How well do first-principles methods describe C10H10OS (P-1)?

Volume: calculated: r2SCAN+rVV10 9.76 Å³/atom | measured: 10.63 Å³/atom (293 K, diffraction)